Computed values

## monoclinic Sr₂HfSnO₆ (C2/m, monoclinic), pressure: 8 GPa
mBJ results
remark: doubtful
directional harmonic mean hole mass ⟨1/mh*⟩⁻¹: 2.401 mₑ

## InGaSc2N4 (Pm)
DFT (LDA) results
remark: doubtful
directional harmonic mean hole mass ⟨1/mh*⟩⁻¹: 1.662 mₑ

## tetragonal PbSrTiSnO₆ (P4/mmm, tetragonal), constrained to the PbSrZrSnO₆ lattice
vdW-DF-C09 results
directional harmonic mean hole mass ⟨1/mh*⟩⁻¹: 1.322 mₑ

## monoclinic hafnium(IV) oxide (P2₁/c, monoclinic)
WC results
directional harmonic mean hole mass ⟨1/mh*⟩⁻¹: 2.232 mₑ

## tetragonal TlAlH₄ (I4/mcm, tetragonal), (001) plane strained biaxially by +4.5%, remaining dimensions unchanged
PW91 results
remark: doubtful: the gap is so narrow that the bands may be inverted
directional harmonic mean hole mass ⟨1/mh*⟩⁻¹: 0.417 mₑ

## monoclinic ordered GeS₀.₂₅Se₀.₇₅ (Pm, monoclinic), +1% strain along [001], no Poisson relaxation
rev-vdW-DF2 results
remark: doubtful
directional harmonic mean hole mass ⟨1/mh*⟩⁻¹: 0.472 mₑ

## orthorhombic TaNbO₅ (Pmm2, orthorhombic), -1% [001] uniaxial strain
DFT-PBE results
directional harmonic mean hole mass ⟨1/mh*⟩⁻¹: 1.849 mₑ
strain energy per atom: 1.232 meV atom⁻¹
uniaxial tensile stress (negative in compression): -2.659 GPa

## rock-salt LiCl (Fm-3m), at 1.5 GPa
revPBE+D3(BJ) results
directional harmonic mean hole mass ⟨1/mh*⟩⁻¹: 1.252 mₑ

## SrPbHfTiO6 (Pm), at 6 GPa
DFT-PBEsol results
remark: doubtful
directional harmonic mean hole mass ⟨1/mh*⟩⁻¹: 1.579 mₑ

## tetragonal SrPbTi₂O₆ (P4/mmm, tetragonal), biaxially strained by +1% in the (001) plane
DFT (LDA) results
remark: doubtful
directional harmonic mean hole mass ⟨1/mh*⟩⁻¹: 1.595 mₑ

## trigonal HfSi₃C₄ (P3m1, trigonal)
DFT-PBE results
directional harmonic mean hole mass ⟨1/mh*⟩⁻¹: 0.387 mₑ

## orthorhombic PbGeO₂ (Pnma, orthorhombic), constrained to the CdGeO₂ lattice
GLLB-SC results
directional harmonic mean hole mass ⟨1/mh*⟩⁻¹: 0.554 mₑ

## Ga2AlAs3 (R3)
DFT-PBEsol results
directional harmonic mean hole mass ⟨1/mh*⟩⁻¹: 0.110 mₑ

## rhombohedral InAlO₃ (R3m, rhombohedral)
DFT (LDA) results
remark: doubtful
directional harmonic mean hole mass ⟨1/mh*⟩⁻¹: 1.441 mₑ

## trigonal Cu₄InGa₃O₈ (P3̄m1, trigonal), biaxially strained by -1% in the (101̄0) plane
optB88-vdW results
remark: doubtful
directional harmonic mean hole mass ⟨1/mh*⟩⁻¹: 1.810 mₑ

## cubic perovskite CsCdF3 (Pm-3m), +3.6% uniaxial strain along [001]
DFT-PBE results
remark: doubtful
directional harmonic mean hole mass ⟨1/mh*⟩⁻¹: 1.091 mₑ

## monoclinic ZrPtS₄ (P2/m, monoclinic)
DFT (LDA) results
directional harmonic mean hole mass ⟨1/mh*⟩⁻¹: 0.509 mₑ

## orthorhombic K₂MnS₂ (Ibam, orthorhombic), +1.6% strain along [100], no Poisson relaxation
DFT-PBEsol results
directional harmonic mean hole mass ⟨1/mh*⟩⁻¹: 0.918 mₑ
largest on-site spin moment: 4.063 Bohr magnetons
strain energy per atom: 0.372 meV atom⁻¹
uniaxial tensile stress (negative in compression): 0.578 GPa
experiment: unstrained K2MnS2 (orthorhombic K2MnS2 type, Ibam): ordered moment 2.279 μB (single crystal, for Mn, 4 K, single-crystal neutron diffraction)

## rhombohedral KAsCO (R3m, rhombohedral)
SCAN results
remark: doubtful
directional harmonic mean hole mass ⟨1/mh*⟩⁻¹: 1.415 mₑ

## MgSiO3 (C2/m), -1% biaxial strain in the (001) plane
DFT (LDA) results
remark: doubtful
directional harmonic mean hole mass ⟨1/mh*⟩⁻¹: 8.096 mₑ

## monoclinic Cd₆TeS₃Se₂ (Cm, monoclinic), biaxially strained by -0.5% in the (001) plane
DFT-PBE results
remark: doubtful
directional harmonic mean hole mass ⟨1/mh*⟩⁻¹: 0.254 mₑ

## Mg2PbZnTe4 (R3m), on the lattice of Mg2HgZnTe4
DFT (LDA) results
directional harmonic mean hole mass ⟨1/mh*⟩⁻¹: 0.742 mₑ

## trigonal CdMgSSe (P3m1, trigonal), +1.5% [11̄00] uniaxial strain
DFT (LDA) results
directional harmonic mean hole mass ⟨1/mh*⟩⁻¹: 0.379 mₑ
strain energy per atom: 0.785 meV atom⁻¹
uniaxial tensile stress (negative in compression): 0.689 GPa

## tetragonal Hf₂ZrTiO₈ (P4̄2m, tetragonal), (001) plane strained biaxially by +2.4%, remaining dimensions unchanged
PW91 results
remark: doubtful
directional harmonic mean hole mass ⟨1/mh*⟩⁻¹: 2.507 mₑ

## tetragonal ordered Hf₀.₂Zr₀.₈O₂ (I4/m, tetragonal)
DFT-r2SCAN results
remark: doubtful
directional harmonic mean hole mass ⟨1/mh*⟩⁻¹: 0.713 mₑ

## monoclinic ordered Ge₀.₇₅Si₀.₂₅O₂ (C2/m, monoclinic), -1% [001] uniaxial strain
DFT-r2SCAN results
directional harmonic mean hole mass ⟨1/mh*⟩⁻¹: 1.295 mₑ
strain energy per atom: 0.632 meV atom⁻¹
uniaxial tensile stress (negative in compression): -2.468 GPa

## SnBi4Te7 (P-3m1), +2.4% biaxial strain in the (0001) plane
vdW-DF-C09 results
remark: doubtful: the gap is so narrow that the bands may be inverted
directional harmonic mean hole mass ⟨1/mh*⟩⁻¹: 0.070 mₑ

## sinoite (disilicon dinitride oxide)
PBE+D3(BJ) results
directional harmonic mean hole mass ⟨1/mh*⟩⁻¹: 2.354 mₑ

## monoclinic In₂ScGa₂AlN₆ (Cm, monoclinic), +1% strain along [001], no Poisson relaxation
DFT-PBEsol results
directional harmonic mean hole mass ⟨1/mh*⟩⁻¹: 1.152 mₑ
strain energy per atom: 0.969 meV atom⁻¹
uniaxial tensile stress (negative in compression): 2.508 GPa

## BaHgGeSe4 (Ama2), +1.8% shear strain between [001] and [010]
DFT-PBE results
directional harmonic mean hole mass ⟨1/mh*⟩⁻¹: 0.807 mₑ
strain energy per atom: 0.558 meV atom⁻¹
shearing stress: 0.321 GPa

## orthorhombic ordered Mg₀.₅Zn₀.₅O (Pmn2₁, orthorhombic)
DFT-PBE results
remark: doubtful
directional harmonic mean hole mass ⟨1/mh*⟩⁻¹: 0.914 mₑ

## monoclinic Zn₂Sn₂P₃As (C2, monoclinic), (010) plane strained biaxially by +2%, remaining dimensions unchanged
DFT-PBEsol results
directional harmonic mean hole mass ⟨1/mh*⟩⁻¹: 0.093 mₑ
strain energy per atom: 8.215 meV atom⁻¹
average in-plane normal stress (+ tensile, − compressive): 2.888 GPa